Simulation summary

Within r²SCAN+rVV10, monoclinic P4Se5 (P21, No. 4) is found to have an E_form of -0.03 eV atom⁻¹.

Y3PdO (Cmcm) was studied in DFT-r2SCAN, where its E_form equals -1.61 eV atom⁻¹.

Within DFT-r2SCAN, tetragonal Pd4Si (I4/m, No. 87) is found to have an E_form of -0.34 eV atom⁻¹.

monoclinic Mg2CdSe3 (Cc, No. 9) was studied in r²SCANh, where its E_form equals -1.27 eV atom⁻¹.

tetragonal Zr2Cd3 (I4/mmm, No. 139) was studied in DFT-r2SCAN, where its E_form equals -0.11 eV atom⁻¹.

Within DFT-r2SCAN, cubic ZnBe3Se4 (P-43m, No. 215) is found to have an E_form of -0.89 eV atom⁻¹.

Within r²SCAN+U, monoclinic CrTaO4 (C2/m, No. 12) is found to have an E_form of -2.86 eV atom⁻¹.

trigonal LiMgAlF6 (P321, No. 150) was studied in r²SCAN+rVV10, where its E_form equals -3.76 eV atom⁻¹.

Within HSE06+D3, WS2 (R3m) is found to have an E_form of -0.91 eV atom⁻¹. As measured, WS2 (P63/mmc) has a formation enthalpy of -259.4 kJ/mol, or -0.8962 eV/atom (thermochemical tables).

orthorhombic Cd2ZnO3 (Imm2, No. 44) was studied in DFT-HSE06, where its E_form equals -1.16 eV atom⁻¹.

tetragonal Li6TaNbTe8 (P-4m2, No. 115) was studied in DFT-r2SCAN, where its E_form equals -0.81 eV atom⁻¹.

Within r²SCAN+rVV10, orthorhombic BaCaZnP2 (Cmc21, No. 36) is found to have an E_form of -1.17 eV atom⁻¹.

hexagonal Rb3Se2S (P-62m, No. 189) was studied in DFT-r2SCAN, where its E_form equals -1.10 eV atom⁻¹.

hexagonal Sc2CSb (P63/mmc, No. 194) was studied in DFT-r2SCAN, where its E_form equals -0.87 eV atom⁻¹.

hexagonal Gd2CCl (P63/mmc, No. 194) was studied in DFT-r2SCAN, where its E_form equals -1.28 eV atom⁻¹.

Within DFT-r2SCAN, rhombohedral Sr4CaO5 (R-3m, No. 166) is found to have an E_form of -3.01 eV atom⁻¹.